Q: What does DFT (PBEsol) give for CdZnSSe [P3m1]?
A: The calculated smallest direct gap is 0.490 eV.
Experimentally, Cd0.5Zn0.5S0.5Se0.5 (wurtzite, P63mc) has a band gap of 2.45 eV (film, 300 K, optical transmission).

Task: estimate the revPBE result for a two-dimensional crystal of iron nickel iodide (FeNiI<sub>4</sub>) (remark: doubtful: the moment doesn't fit the electron count, so bands are partly filled on this k-mesh).
Answer: largest spin moment on one atom 3.434 μB